{"formula": "cubic BaBrI", "sg": "F-43m", "xc": "DFT (PBEsol)", "ρ [g cm⁻³]": 4.566, "⟨dNN⟩ [Å]": 3.438, "a-axis lattice constant [Å]": 7.940, "⟨dNN⟩ (Br site, 4-fold coordination) [Å]": 3.438, "observed": "BaBrI (Pnma): density 5.2 g/cm³ (single crystal, Eu-doped)"}
{"formula": "rhombohedral ordered Ge0.5Si2.5N4", "sg": "R-3m", "case": "-1.5% biaxial strain in the (0001) plane", "xc": "HSE06@PBE", "calculated smallest direct gap [eV]": 3.927}
{"formula": "trigonal Hf2Se6Zr", "sg": "P-3m1", "case": "+0.8% biaxial strain in the (0001) plane", "xc": "r²SCAN+rVV10", "calculated VBM–CBM gap [eV]": 0.5}
{"formula": "tetragonal Al4Sr", "sg": "I4/mmm", "xc": "DFT (PBEsol)", "V/N [Å³ per atom]": 22}
{"formula": "defect chalcopyrite zinc thiogallate", "xc": "DFT-LDA", "calculated VBM–CBM gap [eV]": 2.3}
{"formula": "zinc silicate-II", "case": "-3% biaxial strain in the (001) plane", "xc": "rigid-ion Morse (force field)", "V/N [Å³ per atom]": 11, "observed": "unstrained Zn2SiO4 (R-3): volume 12.46 Å³/atom (diffraction)"}
{"formula": "Ta2MoRu3Si3", "sg": "Amm2", "xc": "DFT (PBEsol)", "V/N [Å³ per atom]": 14}
{"formula": "cubic TiS2", "sg": "Fd-3m", "case": "at 6 GPa", "xc": "HSEsol", "calculated VBM–CBM gap [eV]": 0.0, "observed": "TiS2 (P-3m1): band gap 0.3 eV (give or take 0.1, an indirect gap, at an unstated temperature, by angle-resolved photoemission, on a nearly stoichiometric sample)"}